DFT results

Fe2Se3 [No. 9]
functional: r2SCAN
electron effective mass for density of states calculations: 6.479 m₀
smallest principal value of the conduction-band effective mass tensor: 1.655 m₀
effective electron mass mn* in the direction of largest mass: 10.095 m₀
CB to CB+1 separation ΔE at the CBM k-point: 0.36 eV
hole density-of-states effective mass: 2.316 m₀
hole effective mass in the lightest direction: 0.844 m₀

LiSr2TcO6 [No. 87]
functional: r2SCAN
calculated Kane parameter Ep for the transition across the lowest direct bandgap: 0.00 eV

Li2PtAu [No. 123]
functional: phonons alone in r2SCAN, at 300 K
electronic mean free path ℓ at T = 300 K calculated with r²SCAN: 27.8 nm

Na2PoTe [No. 63]
functional: r2SCAN+rVV10
remark: without LO-TO splitting
top zone-centre optical mode: 201 cm^-1

SnO2 [No. 87]
functional: r2SCAN
atomic volume: 15.1 Å³/atom
observed: SnO2 (P42/mnm): volume 11.97 Å³/atom (diffraction)

Rb2Tl3InCr6O24 [No. 12]
functional: r2SCAN+rVV10
pressure derivative of the average refractive index (dn/dP): 42.15 10⁻³ per GPa
maximum stress-optic coefficient: 28.53 per TPa
maximum M2 (longitudinal acoustic mode): 96.43 10⁻¹⁵ s³/kg
highest value of the Brillouin figure n⁷p²/(ρv): 844 10⁻⁹ m² s/kg

Ag4SeS [No. 11]
functional: HSE06
total magnetic moment per atom: 0.00 μB/atom

hexagonal LuSi2
functional: r2SCAN+rVV10
heat of formation: -0.46 eV atom⁻¹